DFT results

formula  symmetry  case  experiment  functional  remark  result
La3GaBr3  Pm-3m  -  volume 32.03 Å³/atom (diffraction)  r²SCAN  -  volume 33.0 Å³ per atom
ordered InP0.2As0.8  Cm, monoclinic  -  -  PET-OMat-S+D3(BJ) (machine-learned potential)  -  formation energy -0.17 eV per atom
AgPb  Pm-3m, cubic  -  -  EAM (force field)  -  volume 23.1 Å³ per atom
ordered Mg0.5Zn0.5O  P4/mmm, tetragonal  -  -  GGA-PBEsol  -  static dielectric constant 16.1
TiVMnFe  P4mm  (110) surface, 8.1 Å film  -  AM05  doubtful  work function 4.16 eV
Ag4As2Sr (10-11)  R-3m, rhombohedral  7.9 Å thick film  -  GGA-PBE  -  work function 3.76 eV
HfSSe3Sn  P3m1, trigonal  neutral Se-site vacancy (site 3 of 3), relative to the pure elements, supercell of 24 atoms  -  WC  doubtful: it includes the strain energy of another functional's geometry  formation energy 3.57 eV
MoNbSe8W2  Pmm2, orthorhombic  -  -  r²SCAN+D3(BJ)  -  density 7.909 g/cm³; mean distance to the nearest neighbour 2.537 Å; lattice constant a 3.340 Å; lattice constant b 12.91 Å; lattice constant c 5.788 Å; mean distance from W to its 6 nearest neighbours 2.536 Å
Ge2HfO8Zr  I-4, tetragonal  neutral Zr-on-Ge antisite defect (site 2 of 2), relative to the pure elements, supercell of 24 atoms  -  r²SCAN  doubtful: it includes the strain energy of another functional's geometry  formation energy -4.93 eV
SnPS3  R-3  sheet, 1 layer  -  r²SCAN+rVV10  -  hole mass (harmonic mean over directions) 0.475 m_e
AsHg2I  R3m, rhombohedral  -  -  GGA-PBEsol  -  lowest optical phonon at the zone centre (negative if imaginary) 17.19 cm⁻¹
MoAs  P63/mmc  neutral Mo vacancy (site 2 of 2), 32-atom cell, Mo-rich  -  SevenNet-l3i5 (machine-learned potential)  -  formation energy -0.39 eV
InLi2O4Sc (100)  I-4m2, tetragonal  6.4 Å thick film  -  r²SCAN  -  ionization energy 5.42 eV
Pu2C3-type C3La2  -  neutral La-site vacancy, 40-atom simulation cell  -  GGA-PBE  -  mean outward shift of the defect site's first shell of neighbours 0.211 Å; largest shift of a host atom 0.363 Å
AlB2Ga2P5  R3m, rhombohedral  -  -  PET-OMat-S (machine-learned potential)  -  formation energy -0.22 eV per atom
H6MgSr2 (10-10)  P-3m1, trigonal  18.7 Å thick film  -  PBE0@PBE  -  ionization energy 3.85 eV
As2Ga2In3P3  Cm, monoclinic  -  -  r²SCAN  doubtful: it includes the strain energy of another functional's geometry  formation energy -0.40 eV per atom
diamond-cubic Ge  Fd-3m  (111) surface, 13.1 Å film, hydrogen-capped  -  r²SCAN  -  electron affinity 3.92 eV
GeSb2Se4  -  Cl atom occupying a Se lattice site (next to 3 Ge) in a sheet, 1 of 16 replaced  -  r²SCAN  doubtful: it includes the strain energy of another functional's geometry  substitution energy -0.30 eV
ZnGeN2  P3m1  -  -  GGA-PBE  -  lattice constant a 3.214 Å; lattice constant c 5.358 Å; density 5.752 g/cm³; mean distance to the nearest neighbour 1.899 Å; shortest distance between two atoms 1.808 Å
Zr2CO  R-3m  -  -  SevenNet-0 (machine-learned potential)  -  lowest optical phonon at the zone centre (negative if imaginary) 146.9 cm⁻¹
PtSe3TeTi  -  As atom occupying a Te lattice site in a sheet, 12.5% As substitution  -  GGA-PBEsol  -  density of states within about 0.4 eV of the Fermi level 0.245 states/eV per atom
SnPt3S4Se4  P2/m  Cl substituting for S (site 2 of 2), 25% Cl  -  rVV10  -  lattice constant a 6.478 Å; lattice constant b 3.803 Å; lattice constant c 10.95 Å; mean distance from the doped site to its 3 nearest neighbours 2.724 Å; change in volume per atom 3.346 %
Co  Fm-3m, cubic  -  saturation moment per atom 1.7 μB (close-packed cubic)  WC  -  magnetic moment 1.60 μB per atom
TiRu2GeO8  Immm  -  -  GGA-PBE  -  formation energy -1.59 eV per atom
ordered Hf0.5Zr0.5N  P4/mmm, tetragonal  -  -  WC  -  volume 11.7 Å³ per atom
orthorhombic MoO3  -  -  MoO3 (orthorhombic alpha-MoO3, Pnma): smallest direct gap 3.2 eV (nanostructure, diffuse reflectance spectroscopy)  GLLB-SC  -  theoretical smallest direct gap 4.117 eV
L12 GaPt3  Pm-3m, cubic  -  -  GGA-PBE  -  theoretical band gap 0.00 eV
YNi2Si2  I4/mmm  -  -  GGA-PBE  -  density of states within about 0.4 eV of the Fermi level 0.609 states/eV per atom
HfMo2Se8W  Pmm2, orthorhombic  -  -  rev-vdW-DF2  -  density of states within about 0.4 eV of the Fermi level 0.328 states/eV per atom; energy of mixing from WMo3Se8 and WHf3Se8 in the Pmm2 structure 38.44 meV/atom
GeSc2Te4  I-4m2  (100) surface, 5.8 Å film  -  HSE06  -  electron affinity 3.86 eV
ordered Ta0.5Nb0.5C  P4/mmm, tetragonal  -  -  PET-OMAD-S (machine-learned potential)  without LO-TO splitting  highest zone-center phonon 606 cm⁻¹